Calculated properties

sX-LDA run on cadmium silicon diphosphide (space group Pna2₁) finished: theoretical minimum direct band gap = 2.079 eV [lab value: CdSiP2 (chalcopyrite, I-42d): smallest direct gap 2.71 eV (90 K, thermoreflectance)]
N12-SX run on ZnV2O6 (space group C2), +5.4% shear strain between [010] and [001] finished: theoretical minimum direct band gap = 4.108 eV [lab value: unstrained ZnV2O6 (C2/m): smallest direct gap 2.6 eV (powder, diffuse reflectance)]
DD-r2SCANH run on α-arsenic(III) telluride, (001) in-plane biaxial strain of +2% finished: theoretical minimum direct band gap = 0.637 eV [lab value: unstrained As2Te3 (monoclinic, C2/m): band gap 1.0 eV (0 K)]
DD-r2SCANH run on Mg2CdZn2Se5 (space group Imm2) finished: theoretical minimum direct band gap = 3.087 eV
optPBE-vdW run on AgLaO₂ (space group R3̄m) finished: theoretical minimum direct band gap = 3.249 eV
HISS+SOC run on Cd₂Hg₂ZnS₅ (space group R3m) finished: theoretical minimum direct band gap = 1.604 eV
DFT-HSE06 run on Rb2ThAu2S4 (space group C2/m) finished: theoretical minimum direct band gap = 1.770 eV
r2SCAN-L run on RaCd2Sb2 (space group P-3m1), at 2 GPa finished: theoretical minimum direct band gap = 0.277 eV